{"formula": "ordered Sn0.25Si0.75O2", "sg": "Immm, No. 71", "xc": "PBEsol", "remark": "doubtful: two programs disagree under PBEsol", "static dielectric constant ε_0": 38}
{"formula": "InPd", "sg": "Pm-3m, No. 221", "xc": "LDA", "cell volume per atom [Å³ per atom]": 17}
{"formula": "CGa4", "sg": "Pm-3m, No. 221", "xc": "MS2", "formation energy from the elements [eV/atom]": 0.7}
{"formula": "GeO4Ti", "sg": "P63mc, No. 186", "xc": "GW (G₀W₀@PBE)", "theoretical minimum vertical band gap [eV]": 6.985}
{"formula": "ordered W0.5Mo0.5SSe", "sg": "Cm, No. 8", "case": "+2.4% shear strain between [010] and [001]", "xc": "PBE+D3(BJ)", "static dielectric constant ε_0": 14}
{"formula": "Te8WZr", "sg": "P422, No. 89", "xc": "PBEsol", "density of electronic states g(E) within roughly 0.2 eV on either side of the Fermi level [states/eV per atom]": 0.305}
{"formula": "ClInNaP", "sg": "P2/m, No. 10", "case": "at 3 GPa", "xc": "PBEsol", "volumetric mass density [g/cm³]": 3.997, "mean nearest-neighbor separation [Å]": 2.607, "average distance from the Na site to its first coordination shell [Å]": 2.741}
{"formula": "AlF5Ni", "sg": "C2/m, No. 12", "case": "+1.6% biaxial strain in the (001) plane", "xc": "PBEsol", "d_max from Al to its first coordination shell [Å]": 1.864, "out-of-plane strain ε_⊥ for the (001) orientation [%]": -0.317}
{"formula": "BrSbTl2", "sg": "P-6m2, No. 187", "xc": "SevenNet-0 (machine-learned potential)", "remark": "doubtful: it includes the strain energy of another functional's geometry", "formation energy from the elements [eV/atom]": -0.4}
{"formula": "CoFe14Ni", "sg": "Cmmm, No. 65", "xc": "PBE", "density of electronic states g(E) within roughly 0.4 eV on either side of the Fermi level [states/eV per atom]": 0.855, "spin polarisation near the Fermi level [%]": -7.57, "highest spin moment of any atom [μ_B]": 2.538}
{"formula": "In3SSe2", "case": "atomically thin sheet", "xc": "r²SCAN+D3(BJ)", "remark": "doubtful", "electron affinity [eV]": 4.3}
{"formula": "CoGeMn3O7", "sg": "P63, No. 173", "xc": "PBE+U", "highest spin moment of any atom [μ_B]": 4.480}
{"formula": "Nb2ReTi", "sg": "P2/m, No. 10", "case": "+2.4% biaxial strain in the (001) plane, other dimensions held", "xc": "PET-OMAD-S (machine-learned potential)", "lowest zone-centre optic mode frequency (negative when imaginary) [1/cm]": 135.1}
{"formula": "BaGd2Te4", "sg": "Pnma, No. 62", "xc": "PBE+U", "lattice parameter a [Å]": 13.87, "b-axis length [Å]": 4.532, "unit-cell parameter c [Å]": 16.43, "experiment": "a = 13.692, b = 4.482, c = 16.26 Å (single crystal, 153 K, single-crystal X-ray diffraction, on the paper's own axes)"}
{"formula": "In2GaPSb2", "sg": "I-4m2", "case": "+2% uniaxial strain along [001], other dimensions held", "xc": "r²SCAN", "remark": "without LO-TO splitting", "maximum zone-center phonon frequency (no LO-TO splitting) [1/cm]": 283}
{"formula": "C2CrNb", "sg": "R-3m, No. 166", "xc": "LDA", "density of electronic states g(E) within roughly 0.2 eV on either side of the Fermi level [states/eV per atom]": 0.756, "mean magnitude of the group velocity on the Fermi surface [10⁵ m/s]": 2.703, "spin polarisation near the Fermi level [%]": 35.10, "highest spin moment of any atom [μ_B]": 1.323}
{"formula": "LiPt4Au2Cd", "sg": "Pmmm", "case": "+1.2% biaxial strain in the (001) plane", "xc": "WC", "density of electronic states g(E) within roughly 0.2 eV on either side of the Fermi level [states/eV per atom]": 0.499}
{"formula": "ordered In0.5Ga0.5P0.75As0.25", "sg": "R3m, No. 160", "case": "+3% uniaxial strain along [0001]", "xc": "r²SCAN", "mean transverse strain ε_trans [%]": -0.603}
{"formula": "Bi2GeS7Sb2", "sg": "P-3m1, No. 164", "xc": "LDA", "m_e* [m0]": 0.21}
{"formula": "ordered Sn0.5Ge0.25Si0.25", "sg": "P3m1, No. 156", "case": "+1.5% biaxial strain in the (0001) plane", "xc": "PET-OMAD-S (machine-learned potential)", "strain energy per atom [meV per atom]": 4.201, "half-trace of the in-plane stress tensor (compression negative) [GPa]": 1.564}
{"formula": "mercury(I) oxide", "sg": "Pn-3m, No. 224", "xc": "WC", "theoretical energy gap [eV]": 0.0}
{"formula": "T1-pentamolybdenum trisilicide", "xc": "SCAN", "remark": "doubtful: it includes the strain energy of another functional's geometry", "formation energy from the elements [eV/atom]": -0.2, "experiment": "formation enthalpy = -310.2 kJ/mol (298 K)"}
{"formula": "ordered AlP0.25As0.75", "sg": "Cm, No. 8", "xc": "r²SCAN", "theoretical minimum vertical band gap [eV]": 2.108}
{"formula": "Sn2PI", "sg": "Pmc21", "case": "-0.75% biaxial strain in the (100) plane", "xc": "LDA", "total density of states (TDOS) at E_F [states/eV per atom]": 0.252}